Q: What does optB88-vdW give for A15 Nb3Si (Pm-3n, cubic)?
A: The formation enthalpy is -0.29 eV per atom.

Task: estimate the PET-OMat-S+D3(BJ) (machine-learned potential) result for Li7TaO6 (R3) (-1.2% biaxial strain in the (0001) plane).
Answer: strain energy 1.622 meV per atom and average in-plane stress (tensile positive) -2.417 GPa

Task: estimate the GW (G0W0@r2SCAN) result for orthorhombic GaBNP (Pmc21, orthorhombic) (-2.4% uniaxial strain along [100]).
Answer: calculated E_g^dir 1.550 eV

Q: What does r2SCAN meta-GGA give for Ti2PtNiGe2 (R3m) (+2% uniaxial strain along [0001])?
A: The ⟨ε_⊥⟩ is -0.521 %.

Task: estimate the DFT (PBEsol) result for Hf4GaPbAs6 (I-42m).
Answer: formation enthalpy -0.61 eV per atom

Q: What does HISS give for tetragonal intermetallic IrAgSn4 (P4/mmm, tetragonal)?
A: The calculated bandgap is 0.00 eV.

Q: What does r2SCAN meta-GGA give for beta1-AlCu3 (Fm-3m, cubic) (+1% uniaxial strain along [001]) (remark: doubtful: the k-mesh, or the interpolation on it, may be too coarse)?
A: The strain energy is 0.383 meV per atom and the applied uniaxial stress (σ > 0 for tension) is 0.638 GPa.

Q: What does DFT (PBEsol) give for Y5Si (C2/m)?
A: The lowest zone-center optical phonon frequency (negative if imaginary) is 37.17 cm⁻¹.

Task: estimate the DFT (PBEsol) result for cubic ordered Ga0.75Al0.25Sb (P-43m, cubic) (at 8 GPa).
Answer: volume per atom 25.6 Å^3/atom

Task: estimate the GW (G0W0@r2SCAN) result for KInW2O8 (P-3m1) (on the lattice of RbInW2O8).
Answer: calculated bandgap 6.82 eV

Q: What does SevenNet-l3i5 (machine-learned potential) give for tetragonal intermetallic Ti4MoAl3 (P4/mmm, tetragonal) (remark: without LO-TO splitting)?
A: The highest optical phonon frequency at Γ is 339 cm⁻¹.

Q: What does AM05 give for orthorhombic Hf4N3O (Cmmm, orthorhombic)?
A: The volume per atom is 11.5 Å^3/atom.

Task: estimate the RPA@r2SCAN result for hexagonal V2CIn (P63/mmc, hexagonal).
Answer: formation enthalpy -0.41 eV per atom

Task: estimate the revTPSS result for Nb4CN3 (Cmm2).
Answer: density of states N(E) averaged over approximately E_F ± 0.2 eV 0.407 states/eV per atom

Experiment gives AlCuO2 (rhombohedral delafossite, R-3m) a highest zone-centre phonon of 767.2 cm⁻¹ (Raman spectroscopy).
Task: estimate the r2SCAN meta-GGA result for 2H-AlCuO2 (P63/mmc, hexagonal) (remark: without LO-TO splitting).
Answer: highest optical phonon frequency at Γ 864 cm⁻¹

Q: What does SCAN give for orthorhombic Al2InB2N5 (Imm2, orthorhombic) (remark: doubtful: it includes the strain energy of another functional's geometry)?
A: The formation enthalpy is -0.91 eV per atom.

Q: What does r2SCAN+D3(BJ) give for cubic intermetallic YTiInGa (F-43m, cubic) (on the lattice of YScInGa)?
A: The density of states N(E) averaged over approximately E_F ± 0.2 eV is 0.616 states/eV per atom, the Fermi velocity averaged over the Fermi surface is 4.428 10⁵ m/s, the spin polarization P close to the Fermi level is 30.93 % and the highest spin moment of any atom is 1.559 μB.

Task: estimate the HSE06 hybrid DFT result for monoclinic yttrium silver selenide (YAgSe2) (C2/m, monoclinic) (-1% biaxial strain in the (010) plane).
Answer: calculated E_g^dir 2.610 eV

Experimentally, unstrained Sn (I41/amd) has a volume of 27.06 Å³/atom (298 K, diffraction).
Task: estimate the HSE06 hybrid DFT result for beta-Sn (I41/amd, tetragonal) (-3.6% uniaxial strain along [100]).
Answer: volume per atom 27.1 Å^3/atom

Task: estimate the r2SCAN meta-GGA result for tetragonal intermetallic LaPtBi2 (P4/nmm, tetragonal).
Answer: density of states N(E) averaged over approximately E_F ± 0.2 eV 0.634 states/eV per atom

Q: What does WC give for orthorhombic Cu2SiS3 (Cmc21, orthorhombic) (+2% uniaxial strain along [100])?
A: The volume per atom is 17.4 Å^3/atom.

Task: estimate the DFT (PBEsol) result for tetragonal InSb2O4Br (P4/mmm, tetragonal).
Answer: lowest zone-center optical phonon frequency (negative if imaginary) 56.74 cm⁻¹

Task: estimate the r2SCAN meta-GGA result for orthorhombic Ga2S2Se (Imm2, orthorhombic) (remark: without LO-TO splitting).
Answer: highest optical phonon frequency at Γ 339 cm⁻¹

Q: What does r2SCAN meta-GGA give for rhombohedral In7PAs6 (R3m, rhombohedral) (+1% uniaxial strain along [11-20]) (remark: without LO-TO splitting)?
A: The highest optical phonon frequency at Γ is 315 cm⁻¹.